DFT results

With r2SCAN+rVV10, we obtain for Mn2GaB6 (#166) (in the Al2GaB6 lattice) a density of electronic states g(E) within roughly 0.2 eV on either side of the Fermi level of 0.358 states/eV per atom, a spin polarization ratio near the Fermi energy of 22.71 % and a maximum atom-resolved spin moment of 3.536 μ_B.
Calculations on HfTi2O6 (Cm) with MACE-MPA-0 (machine-learned potential) (remark: without LO-TO splitting) yield an ω_max(Γ) of 743 cm^-1.
Calculations on Nb4SnC2P (#187) with DFT-PBEsol (remark: without LO-TO splitting) yield an ω_max(Γ) of 637 cm^-1.
With WC, we obtain for PbSi4O9 (#5) (remark: doubtful: it includes the strain energy of another functional's geometry) an E_f of -2.51 eV per atom.
Calculations on Rb2ZnO2 (#139) with EV93 yield a calculated band gap of 2.40 eV.
With PET-MAD-S 1.6 (machine-learned potential), we obtain for RbAgSiF6 (#149) (remark: without LO-TO splitting) an ω_max(Γ) of 695 cm^-1.
With DFT (r2SCAN), we obtain for MgK2ZnH2F4 (#139) (remark: doubtful: the cell and its end members may not have kept one structure) a formation energy referenced to the Fm-3m phases of MgK2ZnF6 and MgK2ZnH6 of -33.91 meV atom⁻¹.
With Stillinger-Weber (force field), we obtain for Cd2HgSeTeS (C2) a shear modulus (VRH average) of 24.88 GPa, a modulus of elasticity (Hill average) of 64.29 GPa, an ω_max(Γ) of the simulation cell of 352.5 cm^-1, a formation energy referenced to the Imm2 phases of Cd2HgSeTe2 and Cd2HgSeS2 of 9.479 meV atom⁻¹, an isotropic Poisson ratio (VRH) of 0.292 and a longitudinal sound velocity vl (polycrystalline) of 3.637 km s⁻¹.
With hybrid DFT (HSE06), we obtain for Ag2ZnSiS4 (#31) ((001) biaxial strain, ε = -2%) a calculated band gap of 2.60 eV. When unstrained Ag2ZnSiS4 (Pc) is measured, the optical gap is 3.28 eV.
With TM, we obtain for B3AlNSb3 (#160) a mean atomic volume of 16.6 Å³ per atom.
With DD-r2SCANH, we obtain for Si2C3 (#119) (under 2.5 GPa pressure) a calculated lowest direct bandgap of 2.817 eV.
Calculations on Al5C3N (#186) (ε_[11-20] = -0.5%, uniaxial) with DFT-PBEsol yield a strain energy of 0.255 meV atom⁻¹ and a uniaxial stress σ (positive in tension) of -1.446 GPa.
With r2SCAN-L, we obtain for Ti4MoWAl6 (#12) a calculated band gap of 0.00 eV.
Calculations on CrAg8 (#139) with hybrid DFT (HSE06) yield a mean atomic volume of 17.7 Å³ per atom.
Calculations on Ga2S3 (Imm2) with DFT (LDA) yield a mean atomic volume of 20.6 Å³ per atom. In experiments on Ga2S3 (Cc), the volume is 21.34 Å³/atom (294 K, diffraction).
Calculations on NbO (#221) (ε_[111] = -0.5%, uniaxial) with OFR2 yield a calculated band gap of 0.00 eV. Experimentally, unstrained NbO (Pm-3m) has a band gap of 0 eV (a metal, no gap).
Calculations on CsPdO6I (#149) with DFT-PBEsol yield a minimum optical phonon frequency ω_min at the Γ point (imaginary modes negative) of 51.91 cm^-1, a one-third of the trace of the high-frequency dielectric tensor of 4.399 and a long-wavelength index of refraction (isotropic average) of 2.097.
Calculations on Re3S5Te (#8) with rVV10 (remark: without LO-TO splitting) yield an ω_max(Γ) of 375 cm^-1.
With DFT-PBEsol, we obtain for YCo2BSi (#107) an elastic modulus C33 of 192.9 GPa, an elastic modulus C44 of 139.9 GPa, an intraband plasma frequency ωp (isotropic average) of 4.715 eV, a Drude plasma frequency for light polarized in the basal plane of 3.793 eV, a c-axis Drude plasma frequency of 6.157 eV and a directionally averaged resistivity–mean free path product of 11.70 10⁻¹⁶ Ω m².
With rVV10, we obtain for ZnCN2 (#166) an E_f of -0.09 eV per atom.
Calculations on Cd2Pb2S3Se (#25) with DFT-PBEsol yield a hole conductivity effective mass (directional harmonic mean) of 0.744 m_e.
With MACE-MPA-0 (machine-learned potential), we obtain for W2AgCuAl8 (#149) an elastic modulus C44 of 71.69 GPa, an isotropic Poisson ratio (VRH) of 0.330, a longitudinal sound velocity vl (polycrystalline) of 5.398 km s⁻¹, an isotropic aggregate VS of 2.721 km s⁻¹ and a θD^el of 367.1 K.
With optPBE-vdW, we obtain for Sn2S3Te (#164) an E_f of -0.37 eV per atom.
With PBEsol+DMFT, we obtain for TaCo2Ni (#123) a largest screened d-shell local moment in the paramagnetic phase of 0.243 μ_B, a highest instantaneous on-site magnetic moment of the d electrons of 1.432 μ_B and a quasiparticle mass enhancement 1/Z of 1.533.